First-principles data

| formula | space group | system | experiment | functional | remark | calculated smallest direct gap [eV] |
|---|---|---|---|---|---|---|
| perovskite LuGaO3 | Pnma, no. 62 | - | - | DFT-r2SCAN | - | 4.706 |
| SnP2O6F2 | P-3, no. 147 | ultrathin sheet, 2L | - | HSE06+D3 | - | 7.016 |
| KRhSe2 | P-3m1, no. 164 | - | - | GW (G0W0 from PBEsol) | - | 1.450 |
| TiSn3S8 | P2/m, no. 10 | ultrathin sheet, 2L | - | N12-SX | - | 1.926 |
| Cs2SiH6 | P-3m1 | (11-20) surface, 8.6 Å film | - | PBEsol+D3 | - | 1.820 |
| PbTe2 | Pnnm | (001) surface, 4.7 Å film | - | DFT-HSE06 | - | 1.616 |
| lithium hexafluorozirconate (Li2ZrF6) | P-31m, no. 162 | (10-11) surface plane, t_film = 12.6 Å | - | DFT-HSE06 | - | 8.691 |
| Rb2TeSe2 | Cmc21 | (110) surface, 12.7 Å film | - | DFT-HSE06 | - | 1.965 |
| Cd2HgSSe2 | Cmc2_1, no. 36 | (010) surface plane, t_film = 3.7 Å | - | TASK | - | 2.426 |
| Sr3Ga2O6 | I4/mmm, no. 139 | (101) surface plane, t_film = 11.3 Å | - | DFT-HSE06 | - | 3.553 |
| In2Ga2BAs5 | I-4m2, no. 119 | (100) surface plane, t_film = 4.0 Å | - | r2SCAN+D3(BJ) | - | 0.780 |
| lead hexafluorozirconate (PbZrF6) | - | (110) surface slab, roughly 9 Å in thickness, outermost F sites occupied by Cl | - | HSE03 | - | 5.263 |
| BaIrAlO6 | P312, no. 149 | (11-20) surface plane, t_film = 5.1 Å | - | DFT-PBEsol | - | 0.858 |
| RuNbO4 | P-42_1m, no. 113 | (001) surface plane, t_film = 11.5 Å | - | HISS | doubtful | 1.028 |
| AuAlS2 | P2/c | (110) surface, 9.4 Å film | - | HISS | - | 2.427 |
| Sb2S2Te | R-3m, no. 166 | ultrathin sheet, 2L | - | r2SCAN+D3(BJ) | - | 1.186 |
| YSbS3 | P21/m | (010) surface, 12.2 Å film | - | HISS | - | 2.526 |
| In4AlSb5 | I-4m2, no. 119 | (100) surface plane, t_film = 4.6 Å | - | BEEF-vdW | - | 1.052 |
| Cs2PbCl2At2 | I4/mmm, no. 139 | (100) surface plane, t_film = 11.3 Å | - | HSEsol | - | 3.229 |
| KInS | Cmcm, no. 63 | (001) surface plane, t_film = 9.0 Å | - | TM | - | 1.393 |
| potassium peroxide (KO) | Cmce, no. 64 | (110) surface plane, t_film = 9.6 Å | - | DFT-HSE06 | - | 2.426 |
| RbScO2 | - | (110) surface slab, approximately 10 Å thick, indexed in the ordered unit cell, with K on the outermost Rb sites | - | DFT (LDA) | - | 2.804 |
| Sb4S3Se3 | Pmc21 | - | Sb4S3Se3 (alloy, Pnma): band gap 1.33 eV (nanostructure, optical absorption) | HSE06@PBE | - | 1.564 |
| hexagonal YH3O3 | - | (0001) surface plane, t_film = 3.5 Å | - | SCAN | - | 5.221 |
| InAlSb2 | P-4m2, no. 115 | (100) surface plane, t_film = 20.2 Å | - | DFT-r2SCAN | - | 1.084 |
| RbVCl6 | C2/m | (010) surface, 17.2 Å film | - | DFT-r2SCAN | - | 1.060 |
| Cs4PtO4 | C2/m | (010) surface, 6.6 Å film | - | DFT (LDA) | doubtful: the gap is so narrow that the bands may be crossed or inverted | 0.089 |
| ScGeTaO6 | P4_2nm, no. 102 | (100) surface plane, t_film = 9.3 Å | - | DFT-HSE06 | - | 4.340 |
| Ca2MgO3 | Immm | (001) surface, 9.8 Å film | - | DFT-HSE06 | - | 3.101 |
| K2Pd3Te4 | Fmmm, no. 69 | - | - | DFT-HSE06 | - | 1.151 |
| FrInO2 | I-42d, no. 122 | (110) surface plane, t_film = 6.7 Å | - | DFT-HSE06 | - | 2.683 |
| Ag2GaBO4 | I-4, no. 82 | (100) surface plane, t_film = 12.1 Å | - | DFT-HSE06 | - | 2.307 |